Simulation summary

Q: What does r²SCAN give for P7Ru12Zr2 (No. 174)?
A: The color coordinate L* is 79, the CIE a* is 0.00, the CIELAB b* (+ yellow, − blue) is 1 and the colour coordinate C* (CIELAB) is 1.

Q: What does r2SCAN+U+rVV10 give for PbMnIn2I6 (R3)?
A: The total magnetic moment per atom is 0.00 μ_B/atom.

Task: estimate the r²SCAN result for Pd5Si4Sr2 (No. 64).
Answer: ε_1 at 633 nm -1.8 and imaginary permittivity ε″ at 633 nm 13

Task: estimate the r²SCAN result for Fe4Ir5Rh4 (No. 87).
Answer: calculated E_g 0.00 eV

Q: What does r2SCAN+rVV10 give for AgBrCl6 (No. 2)?
A: The ΔE_hull is 85 meV per atom, the cohesive energy of the solid is 1.81 eV per atom and the crystal density is 3.29 g/cm3.

Task: estimate the r2SCAN shifted to the HSE06 gap result for LiSrAgGeS4 (I-4).
Answer: refractive index perpendicular to the c axis at 589 nm 2.41 and refractive index at 589 nm for light polarized along c 2.29

Task: estimate the r2SCAN shifted to the HSE06 gap result for CuS3Zr (No. 11).
Answer: refractive index for 589 nm light polarised parallel to the b-axis 2.57, principal refractive index at 589 nm (40° from a) 2.85 and principal index of refraction at λ = 589 nm with vibration direction 31° from c 3.60

Q: What does r²SCAN give for recoil-free γ-ray resonance absorption by iridium-193 in Al3Ir4Zn (No. 166)?
A: The ⟨δ⟩ relative to Ir metal is -0.63 mm/s.

Task: estimate the r2SCAN+rVV10 result for Al2S2Se (No. 109).
Answer: formation energy from the elements -1.15 eV per atom

Task: estimate the r2SCAN+U result for Na2LiNpBr6 (R3).
Answer: formation energy from the elements -1.83 eV per atom

Task: estimate the r²SCAN result for Rh4ScZr3 (No. 47).
Answer: D(E_F) 0.79 per eV per atom

Task: estimate the r²SCAN result for BiCaO6Te (No. 163).
Answer: average Bader volume of Ca 12.7 Å³, average Bader volume of Bi 16.0 Å³, average Bader volume of Te 8.6 Å³ and average Bader volume of O 15.3 Å³

Task: estimate the r²SCAN result for AsNiSb (No. 31).
Answer: Ni–As nearest-neighbor distance 2.37 Å and Ni–Sb nearest-neighbor distance 2.52 Å

Task: estimate the r²SCAN result for GaLa2Ru2Sn (No. 8).
Answer: N_5p(E_F) of Sn in states/(eV·Sn atom) 0.64

Task: estimate the r²SCAN result for In4PdPt2 (No. 166).
Answer: resistivity–mean free path product along the worst axis 13.2 ×10⁻¹⁶ Ω m²

Q: What does r²SCAN give for C2ClLa2 (No. 15)?
A: The principal EFG component V_zz at the La site is 5.91 ×10²¹ V/m², the EFG asymmetry (La) is 0.94, the modulus of the lanthanum nuclear quadrupole coupling e²Qq/h is 29.4 MHz, the highest ν_NQR(La) is 5.70 MHz, the principal EFG component V_zz at the C site is -3.65 ×10²¹ V/m² and the EFG asymmetry (C) is 0.82.

Q: What does r²SCAN give for CaRh2Cu4 (I4/mmm)?
A: The ε_1 at 633 nm is -5.9 and the imaginary permittivity ε″ at 633 nm is 18.

Task: estimate the r²SCAN result for Au6PtZn (No. 139).
Answer: N(E_F) with SOC 0.34 per eV per atom

Task: estimate the r²SCAN result for Ga2LaPdPt2 (No. 164).
Answer: ε_1 at 633 nm -4.6 and imaginary permittivity ε″ at 633 nm 17

Task: estimate the r²SCAN result for B2 MgNd.
Answer: atomic volume 29.5 Å3/atom
In experiments on MgNd (Pm-3m), the volume is 28.96 Å³/atom (diffraction).

Q: What does r2SCAN+U+rVV10 give for Br6FeRu (No. 8)?
A: The formation energy from the elements is -0.51 eV per atom.

Task: estimate the r²SCAN result for BaCuIO6 (No. 149).
Answer: energy separation to the next valence band of the same spin 0.00 eV

Task: estimate the r2SCAN+rVV10 result for Se4SrY2 (No. 62).
Answer: average Bader volume of Sr 19.6 Å³, average Bader volume of Y 15.2 Å³ and average Bader volume of Se 35.7 Å³

Q: What does r²SCAN give for CoCrGaV (No. 216)?
A: The total magnetic moment per atom is 0.25 μ_B/atom.

Q: What does r2SCAN+rVV10 shifted to the HSE06 gap give for Cl6CsKNb (No. 163)?
A: The RI (long-wavelength limit) is 1.69, the optical permittivity ε_opt is 2.87, the index of refraction at 589 nm is 1.68, the long-wavelength Δn is 0.018, the birefringence at 589 nm is 0.045 and the lowest photon energy with direct absorption coefficient α_dir ≥ 1 μm⁻¹ is 1.76 eV.

Q: What does r²SCAN give for Ca2In2Zn (No. 12)?
A: The elastic stiffness constant C46 is 1.8 GPa.

Task: estimate the r²SCAN result for B4MgMn (No. 191).
Answer: nearest-neighbour B–B distance 1.75 Å, Mn–B nearest-neighbor distance 2.33 Å and Mg–B nearest-neighbor distance 2.49 Å

Task: estimate the r²SCAN result for Co2Y (No. 191).
Answer: mean Bader charge on yttrium atoms 1.69 e and mean Bader charge on cobalt atoms -0.85 e

Q: What does r²SCAN give for AgGe2InO6 (No. 15)?
A: The principal EFG component V_zz at the Ag site is 7.63 ×10²¹ V/m², the EFG asymmetry (Ag) is 0.03, the principal EFG component V_zz at the In site is -18.9 ×10²¹ V/m², the EFG asymmetry (In) is 0.12, the modulus of the indium nuclear quadrupole coupling e²Qq/h is 352 MHz and the highest ν_NQR(In) is 58.6 MHz.

Q: What does r²SCAN give for Hf3N2Sc (No. 164)?
A: The mean Bader charge on scandium atoms is 1.52 e, the mean Bader charge on hafnium atoms is 0.82 e and the mean Bader charge on nitrogen atoms is -1.99 e.

Q: What does r2SCAN+rVV10 shifted to the HSE06 gap give for SbZn (No. 14)?
A: The calculated absorption onset relative to the band gap is 0.01 eV, the lowest photon energy with direct absorption coefficient α_dir ≥ 10 μm⁻¹ is 1.43 eV, the α_dir(589 nm) is 46 per μm and the ideal solar conversion efficiency of a 0.5 micron thick PV cell without phonon-assisted absorption is 16.3 %.

Q: What does r²SCAN give for Ag2AuCa4Zn (No. 166)?
A: The principal EFG component V_zz at the Ag site is 0.40 ×10²¹ V/m², the EFG asymmetry (Ag) is 0.00, the principal EFG component V_zz at the Zn site is -0.18 ×10²¹ V/m², the EFG asymmetry (Zn) is 0.00, the modulus of the zinc nuclear quadrupole coupling e²Qq/h is 0.535 MHz and the highest ν_NQR(Zn) is 0.160 MHz.